Ti$_2$GeO$_6$ (C222)
functional: revPBE
formation energy: -2.42 eV atom⁻¹

yttrium scandium nitride (YSc$_5$N$_6$) (Cmmm)
functional: PBEsol
formation energy: -2.02 eV atom⁻¹

Ga5N2As3 (C2)
functional: MS2
remark: doubtful: it includes the strain energy of another functional's geometry
formation energy: -0.22 eV atom⁻¹

ordered Hg$_{0.5}$Zn$_{0.5}$F$_2$ (Cmmm)
functional: PET-MAD-S 1.6 (machine-learned potential)
formation energy: -2.06 eV atom⁻¹

InGa3Sb4 (P-43m)
functional: PBE
formation energy: -0.14 eV atom⁻¹

ordered PtTe$_{1.75}$S$_{0.25}$ (P3m1)
functional: r²SCAN+D3(BJ)
formation energy: -0.41 eV atom⁻¹

CoAgCuPd (P3m1)
functional: PBE
remark: doubtful: it includes the strain energy of another functional's geometry
formation energy: 0.31 eV atom⁻¹

B$_8$N$_4$AsP$_3$ (R3m)
functional: SevenNet-0 (machine-learned potential)
formation energy: -0.25 eV atom⁻¹

InAlGaSbAs$_2$ (C2)
functional: PBEsol
formation energy: -0.21 eV atom⁻¹

ordered InAs$_{0.25}$P$_{0.75}$ (P-43m)
functional: LDA
formation energy: -0.21 eV atom⁻¹

β-Li$_3$PO$_4$ (Pmn2$_1$)
functional: PBEsol
formation energy: -2.49 eV atom⁻¹
measured: formation enthalpy = -2096 kJ/mol (powder, 298.15 K, evaluated thermochemical data)

Sn$_3$Sb$_2$As (Immm)
functional: LDA
formation energy: 0.00 eV atom⁻¹

Al2AsSb (R3m)
functional: LDA
formation energy: -0.28 eV atom⁻¹

C$_2$As$_2$Te (P-3m1)
functional: r²SCAN+D3(BJ)
formation energy: 0.82 eV atom⁻¹

scandium yttrium indium oxide (Sc$_2$YInO$_6$) (R3)
functional: PBEsol
formation energy: -3.09 eV atom⁻¹

calcium gold oxide (CaAu$_2$O$_4$) (I4$_1$/a)
functional: MACE-MPA-0 (machine-learned potential)
formation energy: -1.19 eV atom⁻¹